Computed values

SrAl2HfO6 (space group R32), at 16 GPa / SevenNet-l3i5 (machine-learned potential) / volume: 10 Å³/atom
InTe (space group R3m), at 1.5 GPa / PET-MAD-S 1.6+D3(BJ) (machine-learned potential) / volume: 33 Å³/atom; vs measured: InTe (Fm-3m) at ambient pressure: volume 29.22 Å³/atom (diffraction)
Pb2Si3Ge5 (space group I-4m2) / DFT (PBEsol) / volume: 25 Å³/atom
BiNbTe4 (space group P21/m) / r2SCAN meta-GGA / volume: 31 Å³/atom